Calculated properties

Ga2AlSb3 in Imm2; PET-OMat-S (machine-learned potential); volume 30 Å3/atom
La2ScAlO6 in P4/mmm, on the lattice of La2FeAlO6; PBEsol; calculated band gap 2.7 eV
rhombohedral Nb₂LiNaO₆ in R3, (11-20) biaxial strain, ε∥ = +3%, ε⊥ = 0; HSE06@PBE; calculated band gap 5.9 eV
Bi₂Se₃, 2D slab; r2SCAN; ionization potential 6.2 eV
tetragonal Ru₂Pb₂O₅ in P4/mmm; MACE-MPA-0 (machine-learned potential); ΔHf -0.9 eV atom⁻¹
rhombohedral NbTa₃TiC₅ in R3m; PET-OMat-S (machine-learned potential); volume 11 Å3/atom
hexagonal Al₃Hf₂C₄ in P6₃/mmc; PBEsol; near-Fermi-level density of states (DOS, window half-width ≈ 0.4 eV) 0.099 states/eV per atom
AgP₂BiSe₆, 2D slab, isotropic in-plane strain of +1.5%; PW91; electron affinity (EA) 4.4 eV
cubic BaFeO3 in Pm-3m, +1% biaxial strain in the (001) plane, other dimensions held; PBEsol; near-Fermi-level density of states (DOS, window half-width ≈ 0.2 eV) 0.217 states/eV per atom; spin polarization P close to the Fermi level -12.20 %; highest spin moment of any atom 2.768 μB; ΔE vs. the undeformed cell 2.727 meV/atom; direction-averaged in-plane stress σip (positive for tension) 3.446 GPa
orthorhombic Ti₂ZrBa₃O₉ in Amm2, +1% (001) biaxial strain; PET-OMAD-S (machine-learned potential); volume 13 Å3/atom
BaCaMn2O6 in P4/mmm; PBE (remark: not the ground state); min. optical phonon freq. at Γ (imag. as negative) -253.3 cm⁻¹
zincblende AlSb, in the GaSb lattice; PBE+SOC; calculated band gap 1.0 eV; vs experiment: unstrained AlSb (zincblende, F-43m): band gap 1.58 eV (300 K)
tetragonal In₂Mn₃Re₃C₂ in P-4m2, -4.5% (001) biaxial strain; SCAN (remark: not the ground state); near-Fermi-level density of states (DOS, window half-width ≈ 0.2 eV) 0.639 states/eV per atom; spin polarization P close to the Fermi level -23.01 %; highest spin moment of any atom 3.139 μB
KNbO3 in P4mm, -2.4% biaxial strain in the (001) plane; PET-OMat-S (machine-learned potential); volume 15 Å3/atom; vs experiment: unstrained KNbO3 (P4mm): volume 12.98 Å³/atom (diffraction)
orthorhombic VNbTi₂O₈ in Pmmm; PBEsol; total magnetic moment per atom 0.1 μB per atom
ZrV2N3 in I4/mmm; PET-OMAD-S (machine-learned potential) (remark: without LO-TO splitting); highest-frequency Γ mode without LO–TO splitting 659 cm⁻¹
rhombohedral MoTiN₂ in R-3m, under 3 GPa pressure; PET-OMAD-S (machine-learned potential); volume 9 Å3/atom
monoclinic ordered Sc₂Se₁.₅Te₁.₅ in Pm; PBE+D3(BJ); volumetric mass density 5.766 g/cm^3; avg. NN distance rNN 2.794 Å; cell length a 10.89 Å; lattice parameter b 3.841 Å; c-axis lattice parameter 11.01 Å; cell angle beta (conventional cell) 90.36 °
rhombohedral PbSi₃ in R3m; PBEsol; near-Fermi-level density of states (DOS, window half-width ≈ 0.2 eV) 0.122 states/eV per atom
tetragonal Cr₈Co₃MnO₁₆ in P-4m2; PBE+U; cell length a 6.009 Å; c-axis lattice parameter 8.502 Å
monoclinic InNa₃F₆ in P2₁/c; PBEsol; calculated band gap 5.2 eV
ferroelectric NaNO₂, uniaxial strain ∥ [010]: +2%, transverse dimensions constant; PBE+D3; ΔE vs. the undeformed cell 0.809 meV/atom; applied uniaxial stress (σ > 0 for tension) 1.278 GPa
orthorhombic Nb₃Ag₂S₆Te in Amm2, +3% (001) biaxial strain; r2SCAN; volume 21 Å3/atom
monoclinic RhAl in C2/m; PBE; mean distance d_avg of the 12 nearest atoms from the Rh site 2.741 Å